Calculated properties

[PET-MAD-S 1.6 (machine-learned potential)] gray antimony (Sb), (0001) surface, 7.4 Å thick film: surface energy = 0.18 J/m²
[WC] Be3ZnS2Se2(11-20) surface (space group R3m), 9.0 Å thick film (remark: doubtful: it includes the strain energy of another functional's geometry): surface energy = 0.53 J/m²
[r2SCAN meta-GGA] Cd4TeSe2S (space group P-42m): formation energy = -0.70 eV per atom
[HSE06@PBE] Na2Zn2S3 (space group P21/c), (010) surface, 7.1 Å film: electron affinity = 2.13 eV
[optB88-vdW] AgAu (space group R-3m), In on the Ag site (In(Ag)), site fraction 1/16: density of states within about 0.4 eV of the Fermi level = 0.270 states/eV per atom
[DFT (PBEsol)] GaAlPSb (space group Pmm2), neutral Cu interstitial (Cu(i)), 32 atoms per supercell: largest shift of a host atom = 0.131 Å
[DFT (PBEsol)] GaAl5N3As3 (space group P3m1), neutral vacancy on the N sublattice (V(N)) (site 2 of 3), 48-atom supercell, elemental reference states: formation energy = 2.96 eV
[PBE+D3] PbSnOF2(100) surface (space group Pmmn), 8.0 Å thick film (remark: doubtful: it includes the strain energy of another functional's geometry): surface energy = 0.40 J/m²
[DFT-LDA] zinc-blende boron monophosphide: birefringence (extraordinary less ordinary index) = 0.000
[r2SCAN meta-GGA] hafnium trialuminide (HfAl3) (space group Fmmm): lattice constant a = 5.620 Å, lattice constant b = 5.621 Å, density = 6.401 g/cm³, mean distance to the nearest neighbour = 2.811 Å, mean distance from Hf to its 12 nearest neighbours = 2.880 Å; vs lab value: HfAl3 (I4/mmm): density 6.31 g/cm³ (X-ray)
[DFT (PBEsol)] YRu2P2(100) surface (space group I4/mmm), 6.0 Å thick film: work function = 4.25 eV
[DFT (PBE)] In2GaAlSb4 (space group R3m), (11-20) surface, 9.1 Å film: electron affinity = 3.88 eV
[DFT (PBE)] Sc2PBr3 (space group P4/mmm): computed band gap = 0.00 eV
[DFT (PBE)] SnSi3 (space group C2/m), As on the Sn site (As(Sn)), site fraction 1/8: substitution energy = -0.48 eV
[DFT (PBEsol)] Ta3MoS6 (space group R3), W on the Ta site (W(Ta)) (site 1 of 3), x_W = 8.33%: density of states within about 0.4 eV of the Fermi level = 0.519 states/eV per atom
[PET-OMat-S (machine-learned potential)] GaBNSb (space group P3m1), neutral vacancy on the Ga sublattice (V(Ga)), 36-atom supercell, elemental reference states: formation energy = -0.18 eV
[DFT (PBEsol)] rhombohedral barium titanium oxide: lattice constant a = 5.635 Å, lattice constant c = 6.923 Å, density = 6.101 g/cm³, mean distance to the nearest neighbour = 2.064 Å, mean distance from Ba to its 12 nearest neighbours = 2.822 Å; vs lab value: a = 5.654, c = 6.954 Å (diffraction); BaTiO3 (P4mm): density 6 g/cm³ (300 K)
[DFT (PBEsol)] chromium monoboride (CrB) (space group Cmcm), (001) surface, 8.7 Å thick film (remark: doubtful): work function = 4.72 eV; vs lab value: CrB (Cmcm): work function 3.03 eV (298 K)
[DFT (PBEsol)] AsTaO4 (space group Pc): lattice constant a = 5.063 Å, lattice constant b = 5.494 Å, lattice constant c = 5.571 Å, density = 6.961 g/cm³, mean distance to the nearest neighbour = 1.864 Å, β of the conventional cell = 100.0 °
[r2SCAN meta-GGA] HfZr3 (space group P-6m2): density of states within about 0.2 eV of the Fermi level = 0.801 states/eV per atom, mean Fermi velocity = 3.522 10⁵ m/s
[DFT-LDA] GeSSe (space group P3m1), 2D form, 1 layer thick: cleavage energy = 0.21 J/m²
[DFT (PBEsol)] LaYNb2O8 (space group C2): lattice constant a = 7.118 Å, lattice constant b = 11.16 Å, lattice constant c = 5.111 Å
[DFT (PBEsol)] β-molybdenum digermanide (space group I4/mmm), Ga on the Ge site (Ga(Ge)), site fraction 1/18 (remark: doubtful: it includes the strain energy of another functional's geometry): substitution energy = -0.03 eV
[DFT (PBE)] ScInN2 (space group R-3m), (11-20) surface, 6.6 Å film: ionization energy = 4.35 eV
[DFT-LDA] SnSi5 (space group P2_1/m), neutral vacancy on the Si sublattice (V(Si)) (site 1 of 5), 24-atom supercell, Sn-rich conditions (remark: doubtful: it includes the strain energy of another functional's geometry): formation energy = 2.56 eV
[DFT (PBE)] Co2AlSi2 (space group P-3m1), (0001) surface, 4.6 Å film (remark: doubtful): density of states within about 0.2 eV of the Fermi level = 0.335 states/eV per atom
[DFT (PBEsol)] AlIn2Ga3As6(10-10) surface (space group P31m), 18.4 Å thick film: mean distance to the nearest neighbour = 2.478 Å, distance between the film's outermost nuclei = 16.88 Å, shortest distance between two atoms = 2.425 Å
[DFT (PBEsol)] titanium monosilicide (TiSi) (space group Cmmm), (010) surface, 8.2 Å thick film: work function = 3.65 eV
[r2SCAN+D3(BJ)] Nb2SeS3Br4 (space group Cm): electron effective mass = 1.21 electron masses
[WC] Ba2SrPbO (space group P4/mmm), Zr on the Sr site (Zr(Sr)), doped with 25% zirconium and biaxially strained by +3.6% in the (001) plane (remark: doubtful: the moment doesn't fit the electron count, so bands are partly filled on this k-mesh): net spin moment of the cell = 0.667 μB, largest spin moment on one atom = 0.404 μB
[PET-OMat-S (machine-learned potential)] Ta4SiC3 (space group Pm-3m): energy of mixing from TaC and TaSi in the Fm-3m structure = 349.7 meV/atom
[DFT (PBEsol)] L11 CoPt: computed band gap = 0.00 eV; vs lab value: CoPt (P4/mmm): band gap 0 eV (metallic, no gap)